Compound  Space group  Case  Method  Remark  Result  measured
AlCs2H5  No. 123  -  DFT-r2SCAN  -  lattice constant a 6.412 Å; lattice constant c 3.873 Å; density 3.106 g/cm³; mean distance to the nearest neighbour 2.079 Å  -
K2CdSiO4  I-4  -  DFT-PBEsol  doubtful  hole mass (harmonic mean over directions) 4.678 m_e  -
Au3Ga  Pm-3m  -  DFT-PBEsol  -  volume 17 Å³/atom  -
Sc2Au3Ag  P4mm  -  DFT-PBEsol  -  density of states within about 0.2 eV of the Fermi level 0.337 states/eV per atom; shear modulus (Hill average) 52.73 GPa; Young's modulus (Hill average) 139.2 GPa; elastic constant C11 159.7 GPa; elastic constant C12 120.6 GPa; elastic constant C13 92.66 GPa  -
SnCaS2  No. 123  biaxially strained by +3% in the (001) plane  DFT-r2SCAN  -  volume 25 Å³/atom  -
Pd2CaAsP3  No. 44  -  PET-MAD-S 1.6 (machine-learned potential)  doubtful: the cell and its end members may not have kept one structure  energy of mixing from CaPd2P4 and CaPd2As4 in the I4/mmm structure 17.07 meV/atom  -
NaK2RbI4  No. 10  -  DFT-r2SCAN  -  mean electron mass 0.34 m_e  -
zinc-blende BiIn  -  -  DFT-r2SCAN  doubtful  energy relative to the P4/nmm structure -55.98 meV/atom  -
Cu5W  No. 12  -  EAM (force field)  doubtful: the cell is unstable against strain in DFT  bulk modulus 116 GPa  -
Ti3La4O12  No. 148  biaxially strained by +2.4% in the (11-20) plane  HISS  -  calculated band gap 5.2 eV  unstrained Ti3La4O12 (R-3): band gap 3.95 eV (powder, diffuse reflectance onset)
VTaSi2As2  No. 99  -  AM05  -  volume 15 Å³/atom  -
Al4InTi5  No. 123  -  DFT-PBEsol  -  bulk modulus 118 GPa  -
BaIrPdO6  P312  -1.6% biaxial strain in the (0001) plane  DFT-r2SCAN  -  strain normal to the (0001) plane 1.804 %  -
Zn2Na2PAs  No. 187  -  DFT-PBEsol  doubtful  hole mass (harmonic mean over directions) 0.132 m_e  -
AlAuZr  No. 194  +3% [11-20] uniaxial strain  PET-OMAD-S (machine-learned potential)  -  volume 18 Å³/atom  -
PbZnBeSiAs4  No. 82  keeping the BeZnGeSiAs4 lattice  DFT-r2SCAN  -  mean distance to the nearest neighbour 2.309 Å; mean distance from the Pb site to its 4 nearest neighbours 2.609 Å  -